1. ScLiS2 in P-6m2, No. 187: MACE-MPA-0 (machine-learned potential) lowest Γ-point phonon frequency excluding acoustic modes (imaginary reported as negative) 93.96 cm^-1
2. ordered Ge0.5Sn0.5O2 in Cmmm, No. 65: GGA-PBEsol lowest Γ-point phonon frequency excluding acoustic modes (imaginary reported as negative) 116.5 cm^-1
3. ordered Ga0.75Al0.25N in P3m1, No. 156, under biaxial strain of +3% in the (0001) plane, other dimensions fixed: r²SCAN lowest Γ-point phonon frequency excluding acoustic modes (imaginary reported as negative) 112.9 cm^-1
4. CuCoAl2 in P4/mmm, No. 123, under uniaxial strain of +1.6% in the [110] direction: MACE-MPA-0 (machine-learned potential) lowest Γ-point phonon frequency excluding acoustic modes (imaginary reported as negative) 125.8 cm^-1
5. Zn9ScLu2 in P-3m1, No. 164: RPBE lowest Γ-point phonon frequency excluding acoustic modes (imaginary reported as negative) 47.97 cm^-1
6. 2H-SiC in P63mc, -3% uniaxial strain along [1-100], other dimensions held: GGA-PBE lowest Γ-point phonon frequency excluding acoustic modes (imaginary reported as negative) 253.8 cm^-1, mean high-frequency relative permittivity 7.029 [measured: unstrained SiC (P63mc): electronic permittivity = 6.84 (along c, long-wavelength limit of Cauchy fit to measured indices)]
7. alpha-nickel monosulfide, under biaxial strain of +2% in the (0001) plane, other dimensions fixed: RPBE lowest Γ-point phonon frequency excluding acoustic modes (imaginary reported as negative) 58.58 cm^-1
8. AlGa2N3 in Imm2: GGA-PBEsol lowest Γ-point phonon frequency excluding acoustic modes (imaginary reported as negative) 173.5 cm^-1, mean high-frequency relative permittivity 5.439, polarization-averaged long-wavelength refractive index 2.332
9. Cd2SrAs2 in P-3m1, No. 164, ε = +3% along [1-100], all other strain components zero: optB88-vdW (remark: doubtful: the differences between the cells may be largely numerical noise or rounding) lowest Γ-point phonon frequency excluding acoustic modes (imaginary reported as negative) 58.92 cm^-1
10. VSiC2 in P63mc: GGA-PBEsol lowest Γ-point phonon frequency excluding acoustic modes (imaginary reported as negative) 107.3 cm^-1
11. anhydrous zinc sulfate (ZnSO4) in F-43m, No. 216, 4.5 GPa: GGA-PBEsol lowest Γ-point phonon frequency excluding acoustic modes (imaginary reported as negative) -164.7 cm^-1
12. SrAs2O6 in P-31m, at 2 GPa: PET-OMat-S (machine-learned potential) lowest Γ-point phonon frequency excluding acoustic modes (imaginary reported as negative) 122.7 cm^-1
13. fluorite-type cobalt disilicide in Fm-3m, No. 225, under biaxial strain of -1.5% in the (111) plane, other dimensions fixed: DFT-LDA lowest Γ-point phonon frequency excluding acoustic modes (imaginary reported as negative) 362.9 cm^-1
14. Co2Ni2AlSi7 in Fmm2: PET-OMat-S (machine-learned potential) lowest Γ-point phonon frequency excluding acoustic modes (imaginary reported as negative) 155.9 cm^-1
15. PbSnO3 in Amm2: CHGNet 0.3.0 (machine-learned potential) lowest Γ-point phonon frequency excluding acoustic modes (imaginary reported as negative) -41.62 cm^-1
16. CuPt2Co in P-6m2, No. 187: PET-OMat-S (machine-learned potential) lowest Γ-point phonon frequency excluding acoustic modes (imaginary reported as negative) 54.47 cm^-1